Simulation summary

trigonal Cd2Zn6S5Se3 [No. 156] by PBEsol → lowest optical phonon at the zone centre (negative if imaginary) 21.28 cm⁻¹
cubic Y3ScO [No. 221] by PBEsol → Poisson's ratio (Hill average) 0.313
L12 CrPd3, [110]–[001] shear strain: +6.75% by HSEsol (remark: not the ground state) → calculated band gap 0.00 eV
monoclinic SnTiO3 [No. 11] by PBEsol (remark: without LO-TO splitting) → highest zone-center phonon frequency 770 cm-1; vs expt.: SnTiO3 (R-3): highest zone-centre phonon = 706 cm⁻¹ (powder, 300 K, Raman)
CrB-type YGe [Cmcm], -1.6% biaxial strain in the (001) plane by r2SCAN → lowest optical phonon at the zone centre (negative if imaginary) 114.3 cm⁻¹
trigonal HfTi2SnC4 [No. 156] by PET-OMat-S (machine-learned potential) → bulk modulus 145 GPa
orthorhombic SrCaAu2Zn [No. 44], ε_[001] = +1%, uniaxial by PET-MAD-S 1.6 (machine-learned potential) → volume 24.6 Å³/atom
cubic AuPdSn [No. 216] by LDA → density of states within about 0.2 eV of the Fermi level 0.467 states/eV per atom, mean Fermi velocity 9.419 10⁵ m/s
orthorhombic YZn2Al [No. 38] by r2SCAN → phonon-limited resistivity at 300 K 34.4 μΩ cm
tetragonal Ta2W5 [No. 139] by r2SCAN-L → calculated band gap 0.00 eV
rhombohedral NiPtBr6 [No. 148] by r2SCAN (remark: not the ground state) → volume 24.9 Å³/atom
hexagonal Ta2NbSn3Se6 [No. 189] by MACE-MPA-0 (machine-learned potential) → shear modulus (Hill average) 22.54 GPa, Young's modulus (Hill average) 60.14 GPa, highest zone-centre vibration of the computed cell 276.1 cm⁻¹, energy of mixing from TaSnSe2 and NbSnSe2 in the P-6m2 structure -1.448 meV/atom, Poisson's ratio (Hill average) 0.334
Cd2PbS2Te [Imm2] by r2SCAN → mean electron effective mass 0.37 m_e
trigonal In5AlAs2Sb4 [No. 156], ε_biax = +1% in the (0001) plane by PBEsol → lowest optical phonon at the zone centre (negative if imaginary) 23.53 cm⁻¹
Al2S2Te [I41md] by PBEsol → mean electron effective mass 0.37 m_e
BaSr2Cd [I4/mmm] by PBEsol (remark: without LO-TO splitting) → highest zone-center phonon frequency 104 cm-1
HfTiMnPd [P4mm] by PBEsol (remark: without LO-TO splitting) → highest zone-center phonon frequency 301 cm-1
Se [P3121], +2.25% shear strain between [11-20] and [0001] by PET-OMat-S+D3(BJ) (machine-learned potential) → mean lattice thermal conductivity at 300 K 2.693 W/(m K), lattice thermal conductivity across the c axis at 300 K 1.729 W/(m K), lattice thermal conductivity along the c axis at 300 K 4.620 W/(m K), mean lattice thermal conductivity at 300 K with a single isotope of each element 2.739 W/(m K); vs expt.: unstrained Se (P3121): thermal conductivity = 2 W/(m K) (298 K); unstrained Se (gray, P3121): thermal conductivity = 1.31 W/(m K) (in the basal plane, 300 K), thermal conductivity = 4.52 W/(m K) (along c, 300 K)
trigonal ScInW2O8 [No. 164] by r2SCAN → mean electron effective mass 1.22 m_e
cubic copper thiophosphate [No. 215] by r2SCAN → density 4.230 g/cm³, mean distance to the nearest neighbour 2.171 Å, lattice constant a 5.159 Å, mean distance from the S site to its 4 nearest neighbours 2.236 Å
tetragonal CuTl3As2Se2 [No. 115] by PET-OMat-S (machine-learned potential) → lowest optical phonon at the zone centre (negative if imaginary) 25.71 cm⁻¹, mean lattice thermal conductivity at 300 K 2.781 W/(m K), lattice thermal conductivity across the c axis at 300 K 2.972 W/(m K), lattice thermal conductivity along the c axis at 300 K 2.398 W/(m K), mean lattice thermal conductivity at 300 K with a single isotope of each element 2.787 W/(m K)
tetragonal Ba3Lu2O7 [No. 139] by PBEsol (remark: without LO-TO splitting) → highest zone-center phonon frequency 543 cm-1
trigonal SiBiSe3 [No. 162] by HSE06+D3 → calculated smallest direct gap 1.499 eV
cubic TiAuZn2 [No. 216] by PET-MAD-S 1.6 (machine-learned potential) → bulk modulus 131 GPa